Ni2YLaTe5 in P2/m, No. 10; r²SCAN+rVV10; volume per atom: 29.1 Å³/atom
CoWO7Se in P-1, No. 2; r²SCAN+U+rVV10; volume per atom: 14.2 Å³/atom
MnSnS2 in Pnma; r²SCAN+rVV10; volume per atom: 23.1 Å³/atom
ScBi2LaO6 in P21, No. 4; r²SCAN+rVV10; volume per atom: 14.8 Å³/atom
FeLuGe2 in Cmcm, No. 63; PBEsol; volume per atom: 16.9 Å³/atom
Co2RhSi in Cmcm; r2SCAN; volume per atom: 11.8 Å³/atom
CuNi2C2 in R-3m, No. 166; r2SCAN; volume per atom: 11.7 Å³/atom
Ga5Ge2Bi in R-3m; r2SCAN; volume per atom: 25.4 Å³/atom
Sn3S5 in P-1; r²SCAN+rVV10; volume per atom: 24.8 Å³/atom
Fe3Mn in Fm-3m, No. 225; r2SCAN; volume per atom: 12.5 Å³/atom
Ga2CrV3N2 in P3m1, No. 156; r2SCAN; volume per atom: 11.7 Å³/atom
Pb4Sr12Po3Te13 in R3m, No. 160; r²SCAN+rVV10; volume per atom: 37.0 Å³/atom
MnP-type RhSb, spin polarisation off; r²SCAN+rVV10; volume per atom: 18.4 Å³/atom [experimental value: RhSb (Pnma): volume 18.23 Å³/atom (diffraction)]
Fe2Cu20O13 in C2, No. 5; r²SCAN+U; volume per atom: 13.3 Å³/atom
Al2CoMn in Imma, No. 74; r2SCAN; volume per atom: 12.8 Å³/atom
Eu3Dy2Si3 in I4/mcm; r2SCAN; volume per atom: 26.4 Å³/atom
BaCuFeO3 in Ima2; r²SCAN+U; volume per atom: 17.6 Å³/atom
Mg3Cs4F10 in Cmce, No. 64; r2SCAN; volume per atom: 17.9 Å³/atom [experimental value: volume 17.97 Å³/atom (293 K, diffraction)]
YSrCsAs2 in Cmc21, No. 36, spin polarisation off; r2SCAN; volume per atom: 33.9 Å³/atom
HfNiBi2O6 in P21/c, No. 14; r²SCAN+U+rVV10; volume per atom: 13.2 Å³/atom
TaGa2Te5 in P21/m, No. 11; r²SCAN+rVV10; volume per atom: 32.7 Å³/atom
SrMnWO6 in P312; r²SCAN+U; volume per atom: 13.3 Å³/atom
NbHgSe3 in Cmcm, No. 63; r²SCAN+rVV10; volume per atom: 22.4 Å³/atom
SrLaAlTiO6 in R3; r2SCAN; volume per atom: 11.4 Å³/atom
GdPr5O8 in P3m1, No. 156; r2SCAN; volume per atom: 17.5 Å³/atom
CoMnBO5 in P21/c; r2SCAN; volume per atom: 8.4 Å³/atom
ordered Cd0.5Zn0.5GeAs2 in I-4, No. 82; r2SCAN; volume per atom: 23.9 Å³/atom
Ga4GeSb2Se in I-42m, No. 121; r²SCAN+rVV10; volume per atom: 26.0 Å³/atom
RuSbTe4 in C2/m, No. 12; r²SCAN+rVV10; volume per atom: 29.1 Å³/atom
WFeBa3N5 in Pnma, No. 62; r2SCAN; volume per atom: 20.7 Å³/atom
Co2FeTi3N in Fd-3m, No. 227; r2SCAN; volume per atom: 12.1 Å³/atom
Cu3LaSb2 in C2/m, No. 12, spin polarisation off; r²SCAN+rVV10; volume per atom: 20.1 Å³/atom